Computed values

When an ultrathin sheet of tin disulfide (bilayer, parallel stacking, S over S) is calculated with PBE+D3(BJ), the electron affinity χ is 5.23 eV.

We ran PET-OMAD-S (machine-learned potential) on PtPdSiGe (Pc) ((2+2) SL) and found that its bulk modulus is 156 GPa.

We ran PBE+D3(BJ) on an ultrathin sheet of Zn2AsBr (remark: doubtful: the gap is so narrow that the bands may be crossed or inverted) and found that its calculated minimum direct energy gap is 0.135 eV.

We ran rSCAN on the vanadium nickel silicide V6NiSi (Pm-3) ((1+1) SL) (remark: doubtful: it includes the strain energy of another functional's geometry) and found that its ΔEf is -0.30 eV/atom.

We ran PBE+D3(BJ) on VMoSSeTe2 (P3m1) ((2+2) SL) and found that its DOS within ~0.4 eV of EF is 0.346 states/eV per atom, its spin polarization near EF is -23.52 % and its maximum site-projected spin moment is 0.697 Bohr magnetons.

We ran DFT (PBEsol) on ordered MgTe0.5Se0.5 (P4/nmm) ((2+2) SL) (remark: doubtful) and found that its CBM effective mass is 0.24 m_e.

We ran DFT (r2SCAN) on SnPbSTe (Pm) ((1+1) SL) and found that its CBM effective mass is 0.32 m_e.

We ran PBEsol+D3(BJ) on an ultrathin sheet of LaLuGeI2 (remark: doubtful) and found that its IP is 4.59 eV.

When an ultrathin sheet of B2CTe (bilayer, parallel stacking, B over B) is calculated with DFT-LDA (remark: doubtful), the electron work function is 3.33 eV.

When the iron cobalt nickel boride Fe2CoNiB4 (Pm) ((1+1) SL) is calculated with MACE-MPA-0 (machine-learned potential), the ΔEf is -0.33 eV/atom.

We ran PET-MAD-S 1.6 (machine-learned potential) on zinc-blende aluminum antimonide and found that its empirical-model Hv is 3.969 GPa, its longitudinal wave speed cL in a polycrystal is 4.536 km s⁻¹, its polycrystalline shear wave velocity is 2.509 km s⁻¹ and its θD^el is 269.1 K. In the lab, it shows a Knoop hardness of 4 GPa, a longitudinal speed of sound of 4.91 km/s, a transverse speed of sound of 2.84 km/s and a Debye temperature of 292 K (zincblende, 300 K).

When fcc iridium is calculated with DFT (PBEsol), the ρ_calc is 22.66 g/cm3, the mean distance to the closest neighbouring atom is 2.711 Å, the lattice parameter along the a axis is 3.833 Å and the mean nearest-neighbour (NN) distance of iridium for a coordination number of 12 is 2.711 Å. Measurements on Ir (Fm-3m) find a density of 22420 kg/m³ (fcc, 290 K) and a = 3.839 Å (fcc, synthetic).

We ran DFT (PBEsol) on ordered Zr0.5Ti0.5 (P-6m2) ((3+3) SL) and found that its ρ_calc is 5.923 g/cm3, its mean distance to the closest neighbouring atom is 2.914 Å, its lattice parameter along the a axis is 3.037 Å, its c-axis lattice parameter is 14.65 Å, its mean nearest-neighbour (NN) distance of zirconium for a coordination number of 12 is 3.087 Å and its mean nearest-neighbour (NN) distance of titanium for a coordination number of 12 is 2.957 Å.

We ran DFT (PBEsol) on TaAg (P4/nmm) and found that its volume per atom is 17.3 Å3/atom.

We ran DFT (PBE) on SbTe4 (P4/mcc) and found that its ρ_calc is 6.200 g/cm3, its mean distance to the closest neighbouring atom is 2.932 Å, its lattice parameter along the a axis is 6.475 Å, its c-axis lattice parameter is 8.077 Å and its mean nearest-neighbour (NN) distance of antimony for a coordination number of 8 is 3.241 Å.

We ran DFT (r2SCAN) on Ni4GeSi3 (Pm) and found that its DOS within ~0.4 eV of EF is 0.263 states/eV per atom.